DFT results

## Cs2PbCl2At2 (space group I4/mmm)
SCAN results
hole mass (harmonic mean over directions): 0.815 m_e

## PbCu2O3 (space group Pmmn)
HSE06 hybrid DFT results
computed band gap: 0.0 eV

## TaNb3Fe8 (space group R3m), FM
DFT-LDA results
density of states within about 0.4 eV of the Fermi level: 1.410 states/eV per atom
spin polarisation near the Fermi level: -8.14 %
largest spin moment on one atom: 1.459 μB

## C14H24Pb2 (space group C2/m)
r2SCAN+rVV10 results
mean electron mass: 1.97 electron masses

## CsNa2PO4 (space group I-42m)
PET-MAD-S 1.6 (machine-learned potential) results
lowest optical phonon at the zone centre (negative if imaginary): 77.65 cm⁻¹

## YHfPt6 (space group P4/mmm)
r2SCAN meta-GGA results
volume: 17 Å³ per atom

## Ba2Ag4Sn3Pb (space group P-4m2)
LAK results
computed band gap: 0.0 eV

## Al2Ga2N3As (space group P3m1), -3.6% uniaxial deformation along [0001]
DFT-LDA results
density of states within about 0.2 eV of the Fermi level: 0.083 states/eV per atom

## Ba2MgHgAs4 (space group I-4m2)
mBEEF results
energy of formation: -0.8 eV per atom

## aluminum orthoniobate (AlNbO4) (space group P2_12_12)
optPBE-vdW results
remark: doubtful
mean electron mass: 1.34 electron masses

## Cr4BC (space group I422), +1.6% (001) biaxial strain
PBEsol+DMFT results
largest lasting moment of a d shell in the paramagnet: 0.225 μB
largest instantaneous moment of a d shell: 1.915 μB
mass enhancement of the quasiparticles: 1.264

## HfZr2Pt4Bi4 (space group Aem2)
MACE-MPA-0+D3(BJ) (machine-learned potential) results
volume: 24 Å³ per atom

## PdTiNi2Ge2 (space group P-6m2)
MS-B86bl results
energy of formation: -0.3 eV per atom

## C6H4F4Br2Bi2 (space group P-1)
HSE06+D3 results
remark: doubtful
hole mass (harmonic mean over directions): 1.901 m_e

## TaTiMn (space group Imma)
DFT (PBEsol) results
density: 10.82 g/cm³
mean distance to the nearest neighbour: 2.585 Å
lattice constant a: 4.921 Å
lattice constant b: 5.157 Å
lattice constant c: 6.866 Å
mean distance from the Ti site to its 6 nearest neighbours: 2.509 Å

## Ga4AlP2As3 (space group Imm2)
PET-MAD-S 1.6 (machine-learned potential) results
bulk modulus: 69 GPa

## BaCuZn2 (space group Cmcm), -0.75% uniaxial strain along [100]
DFT-LDA results
density of states within about 0.2 eV of the Fermi level: 0.484 states/eV per atom

## half-Heusler ScAuSn
OFR2 results
energy relative to the P-62m structure: -183.0 meV/atom

## Lu3ZrRu4 (space group C2/m)
MACE-MPA-0 (machine-learned potential) results
shear modulus (Hill average): 51.57 GPa
Young's modulus (Hill average): 137.1 GPa
Poisson's ratio (Hill average): 0.329
longitudinal speed of sound in a polycrystal: 4.180 km/s
transverse speed of sound in a polycrystal: 2.108 km/s
elastic Debye temperature: 267.3 K

## scandium orthoaluminate (ScAlO3) (space group P2_1/m)
r2SCAN meta-GGA results
volume: 12 Å³ per atom
lab value: ScAlO3 (Pnma): volume 9.30 Å³/atom (293 K, diffraction)

## wurtz-stannite CZGeSe, -1.6% (100) biaxial strain
DFT (PBEsol) results
volume: 21 Å³ per atom
lab value: unstrained Cu2ZnGeSe4 (I-42m): volume 21.73 Å³/atom (diffraction)

## Fe5Ga (space group P4/mmm), fixed Fe5Si cell
MS1 results
computed band gap: 0.0 eV

## Mn3CuAl4 (space group Pmmm), +1.2% (001) biaxial strain
MS-B86bl results
density of states within about 0.2 eV of the Fermi level: 0.587 states/eV per atom
spin polarisation near the Fermi level: -50.15 %
largest spin moment on one atom: 2.526 μB

## W2Nb2CN (space group P3m1)
WC results
density of states within about 0.2 eV of the Fermi level: 0.478 states/eV per atom